DFT results

formula & space group & case & theory & remark & result & experimental value \\
\hline
Sn$_3$GeO$_8$ & P-4m2 & under 5 GPa pressure & r²SCAN & - & a-axis lattice constant 3.902 angstrom; length of lattice vector c 9.825 angstrom; density 6.180 g cm⁻³; nearest-neighbor distance averaged over all atoms 1.963 angstrom; shortest bond length from O to its first coordination sphere 1.841 angstrom; longest O–neighbour distance in the first coordination sphere 2.086 angstrom & - \\
NiAs-type TiS & - & uniaxial [1-100] strain of -1.2% & r²SCAN & - & a-axis lattice constant 3.242 angstrom; length of lattice vector c 6.430 angstrom; density 4.497 g cm⁻³; nearest-neighbor distance averaged over all atoms 2.468 angstrom; shortest bond length from S to its first coordination sphere 2.468 angstrom; longest S–neighbour distance in the first coordination sphere 2.476 angstrom & unstrained TiS (P63/mmc): a = 3.305, c = 6.36 Å; unstrained TiS (hexagonal, P63/mmc): density = 4.46 g/cm³ (theoretical density) \\
BaAu$_2$GaIn & F222 & - & r²SCAN & doubtful: the k-mesh, or the interpolation on it, may be too coarse & a-axis lattice constant 6.559 angstrom; lattice parameter b 6.509 angstrom & - \\
Ba4GeAs & P4/mmm & - & r²SCAN & - & a-axis lattice constant 5.617 angstrom; length of lattice vector c 7.922 angstrom; density 4.629 g cm⁻³; nearest-neighbor distance averaged over all atoms 3.436 angstrom; average distance from As to its 8 nearest neighbors 3.435 angstrom & - \\
MoVSe$_4$ & P-6m2 & - & r2SCAN+rVV10 & - & a-axis lattice constant 3.318 angstrom; length of lattice vector c 12.96 angstrom; density 6.219 g cm⁻³; nearest-neighbor distance averaged over all atoms 2.509 angstrom & - \\
4H-SiC & - & -1.2% (0001) biaxial strain & r²SCAN & - & a-axis lattice constant 3.040 angstrom; length of lattice vector c 10.10 angstrom; density 3.297 g cm⁻³; nearest-neighbor distance averaged over all atoms 1.867 angstrom; shortest bond length from C to its first coordination sphere 1.866 angstrom; longest C–neighbour distance in the first coordination sphere 1.891 angstrom & unstrained SiC (4H, P63mc): a = 3.079, c = 10.073 Å, density = 3.2 g/cm³ \\
K$_3$H$_2$F & Immm & under 4.5 GPa pressure & r²SCAN & - & a-axis lattice constant 3.696 angstrom; lattice parameter b 5.218 angstrom; length of lattice vector c 11.10 angstrom; density 2.145 g cm⁻³; nearest-neighbor distance averaged over all atoms 2.595 angstrom; shortest bond length from K to its first coordination sphere 2.581 angstrom & - \\
corundum-type Ga$_2$O$_3$ & - & - & r²SCAN & - & a-axis lattice constant 4.985 angstrom; length of lattice vector c 13.44 angstrom; density 6.457 g cm⁻³; nearest-neighbor distance averaged over all atoms 1.925 angstrom; shortest bond length from Ga to its first coordination sphere 1.925 angstrom; longest Ga–neighbour distance in the first coordination sphere 2.073 angstrom & a = 4.982, c = 13.433 Å (powder), density = 6.44 g/cm³ (α, X-ray density) \\
HfPt$_4$Se$_9$Te & P3m1 & - & r2SCAN+rVV10 & - & a-axis lattice constant 3.747 angstrom; density 8.875 g cm⁻³; nearest-neighbor distance averaged over all atoms 2.558 angstrom & - \\
ScIrRh$_6$ & Fm-3m & - & r²SCAN & - & a-axis lattice constant 7.684 angstrom; density 12.51 g cm⁻³; nearest-neighbor distance averaged over all atoms 2.717 angstrom & - \\
PdP$_2$O$_6$ & Pmna & uniaxial [100] strain of +1.5% & HSE06 & - & a-axis lattice constant 12.63 angstrom; lattice parameter b 4.662 angstrom; length of lattice vector c 4.347 angstrom; density 3.430 g cm⁻³; nearest-neighbor distance averaged over all atoms 1.570 angstrom; shortest bond length from O to its first coordination sphere 1.492 angstrom & PdP2O6 (Pmna): a = 12.472, b = 4.571, c = 4.233 Å (diffraction, on the paper's own axes) \\
Sc2CF2 & R-3m & - & HSE06+D3 & - & a-axis lattice constant 3.262 angstrom; length of lattice vector c 21.59 angstrom; density 3.502 g cm⁻³; nearest-neighbor distance averaged over all atoms 2.210 angstrom; shortest bond length from C to its first coordination sphere 2.264 angstrom; longest C–neighbour distance in the first coordination sphere 2.264 angstrom & - \\
zinc blende SiGe & - & under 1.5 GPa pressure & r²SCAN & - & a-axis lattice constant 5.512 angstrom; density 3.994 g cm⁻³; nearest-neighbor distance averaged over all atoms 2.387 angstrom; shortest bond length from Ge to its first coordination sphere 2.387 angstrom; longest Ge–neighbour distance in the first coordination sphere 2.387 angstrom; volume strain ε$_V$ -1.685 % & - \\
SrCu$_2$O$_2$ & I4$_1$/amd & uniaxial [001] strain of +2% & r²SCAN & - & a-axis lattice constant 5.406 angstrom; length of lattice vector c 10.04 angstrom; density 5.584 g cm⁻³; nearest-neighbor distance averaged over all atoms 1.980 angstrom; shortest bond length from Cu to its first coordination sphere 1.849 angstrom; longest Cu–neighbour distance in the first coordination sphere 1.849 angstrom & unstrained SrCu2O2 (I41/amd): a = 5.48 Å (single crystal, X-ray diffraction), density = 5.51 g/cm³ (single crystal, direct density measurement) \\
chalcopyrite MgGeP$_2$ & - & - & r²SCAN & - & a-axis lattice constant 5.757 angstrom; length of lattice vector c 10.62 angstrom; density 3.000 g cm⁻³; nearest-neighbor distance averaged over all atoms 2.382 angstrom; average distance from Ge to its 4 nearest neighbors 2.331 angstrom & MgGeP2 (sphalerite, F-43m): density = 2.92 g/cm³ (298 K, X-ray) \\
Ba$_3$SrAg$_4$Se$_6$ & Cm & -1% (100) biaxial strain & HSE06 & - & a-axis lattice constant 16.31 angstrom; lattice parameter b 4.352 angstrom; length of lattice vector c 12.83 angstrom; density 6.017 g cm⁻³; nearest-neighbor distance averaged over all atoms 2.855 angstrom; shortest bond length from Sr to its first coordination sphere 3.094 angstrom & - \\
Zn$_4$InGaO$_7$ & P6$_3$/mmc & uniaxial [1-100] strain of +3% & r²SCAN & - & a-axis lattice constant 3.343 angstrom; length of lattice vector c 32.58 angstrom; density 6.009 g cm⁻³; nearest-neighbor distance averaged over all atoms 1.969 angstrom; shortest bond length from Zn to its first coordination sphere 1.956 angstrom; longest Zn–neighbour distance in the first coordination sphere 2.004 angstrom & unstrained Zn4InGaO7 (P63/mmc): a = 3.285, c = 32.906 Å (single crystal, single-crystal XRD) \\
V$_2$Se & P4/nmm & - & r2SCAN+D3(BJ) & - & a-axis lattice constant 3.129 angstrom; length of lattice vector c 9.471 angstrom; density 6.479 g cm⁻³; nearest-neighbor distance averaged over all atoms 2.533 angstrom; average distance from Se to its 5 nearest neighbors 2.524 angstrom & - \\
α-SnSe & - & - & r2SCAN+rVV10 & - & a-axis lattice constant 11.58 angstrom; lattice parameter b 4.124 angstrom; length of lattice vector c 4.573 angstrom; density 6.014 g cm⁻³; nearest-neighbor distance averaged over all atoms 2.753 angstrom; shortest bond length from Se to its first coordination sphere 2.753 angstrom & a = 11.502, b = 4.153, c = 4.443 Å (alpha-SnSe, GeS type, orthorhombic Pnma, Pnma setting, powder x-ray diffraction, on the paper's own axes), density = 6.18 g/cm³ (orthorhombic) \\
Hf2ZrCN2 & P3m1 & +1.5% uniaxial strain along [11-20] & r²SCAN & - & a-axis lattice constant 3.253 angstrom; length of lattice vector c 7.917 angstrom; density 11.07 g cm⁻³; nearest-neighbor distance averaged over all atoms 2.254 angstrom; shortest bond length from Zr to its first coordination sphere 2.304 angstrom; longest Zr–neighbour distance in the first coordination sphere 2.384 angstrom & - \\
InAl$_3$As$_4$ & Pmm2 & - & HSE06 & - & a-axis lattice constant 4.088 angstrom; lattice parameter b 8.185 angstrom; length of lattice vector c 5.779 angstrom; density 4.254 g cm⁻³; nearest-neighbor distance averaged over all atoms 2.478 angstrom & - \\
Sc6TeS12 & R-3 & - & PBEsol & - & a-axis lattice constant 11.23 angstrom; length of lattice vector c 10.56 angstrom; density 3.377 g cm⁻³; nearest-neighbor distance averaged over all atoms 2.534 angstrom & - \\
KTlSe$_2$ & I4/mcm & - & r²SCAN & - & a-axis lattice constant 8.143 angstrom; length of lattice vector c 7.135 angstrom; density 5.636 g cm⁻³; nearest-neighbor distance averaged over all atoms 2.897 angstrom; average distance from Se to its 2 nearest neighbors 2.699 angstrom & - \\
InSnSb & P3m1 & - & r²SCAN & - & a-axis lattice constant 4.289 angstrom; length of lattice vector c 5.511 angstrom; density 6.720 g cm⁻³; nearest-neighbor distance averaged over all atoms 3.020 angstrom; average distance from Sn to its 6 nearest neighbors 3.078 angstrom & - \\
MgZnO$_2$ & P-4m2 & under 10 GPa pressure & r²SCAN & - & a-axis lattice constant 3.183 angstrom; length of lattice vector c 4.381 angstrom; density 4.553 g cm⁻³; nearest-neighbor distance averaged over all atoms 1.926 angstrom; shortest bond length from O to its first coordination sphere 1.920 angstrom; longest O–neighbour distance in the first coordination sphere 1.944 angstrom & - \\
La$_4$N$_2$Se$_3$ & C2/c & - & HSE06 & - & a-axis lattice constant 13.36 angstrom; lattice parameter b 10.34 angstrom; length of lattice vector c 6.619 angstrom; density 5.961 g cm⁻³; nearest-neighbor distance averaged over all atoms 2.589 angstrom; conventional unit-cell parameter β 90.20 ° & - \\
WO$_3$ & P-42$_1$m & -0.75% (001) biaxial strain & PBEsol & - & a-axis lattice constant 7.518 angstrom & - \\
Zn$_6$TiO$_8$ & Fm-3m & - & r²SCAN & - & a-axis lattice constant 8.525 angstrom; density 6.091 g cm⁻³; nearest-neighbor distance averaged over all atoms 2.054 angstrom; shortest bond length from Ti to its first coordination sphere 1.965 angstrom; longest Ti–neighbour distance in the first coordination sphere 1.965 angstrom & - \\
Pt5Au & P4/mmm & +1.2% biaxial strain in the (001) plane & r²SCAN & - & a-axis lattice constant 2.826 angstrom; length of lattice vector c 11.81 angstrom; density 20.63 g cm⁻³; nearest-neighbor distance averaged over all atoms 2.781 angstrom; shortest bond length from Pt to its first coordination sphere 2.768 angstrom; longest Pt–neighbour distance in the first coordination sphere 2.873 angstrom & - \\
YAlO$_3$ & Imma & uniaxial [100] strain of -3% & r²SCAN & - & a-axis lattice constant 5.047 angstrom; lattice parameter b 7.480 angstrom; length of lattice vector c 5.267 angstrom; density 5.474 g cm⁻³; nearest-neighbor distance averaged over all atoms 1.947 angstrom; shortest bond length from Y to its first coordination sphere 2.235 angstrom & YAlO3 (orthorhombic, Pnma): density = 5.35 g/cm³ (single crystal, undoped) \\
Na$_2$AuCoO$_4$ & Cm & - & HSE06 & - & a-axis lattice constant 5.641 angstrom; lattice parameter b 3.673 angstrom; length of lattice vector c 11.07 angstrom; density 5.295 g cm⁻³; nearest-neighbor distance averaged over all atoms 1.977 angstrom; shortest bond length from Na to its first coordination sphere 2.315 angstrom & - \\
LiHgSeI & R3m & - & r²SCAN & - & a-axis lattice constant 4.430 angstrom; length of lattice vector c 21.79 angstrom; density 5.561 g cm⁻³; nearest-neighbor distance averaged over all atoms 2.620 angstrom & - \\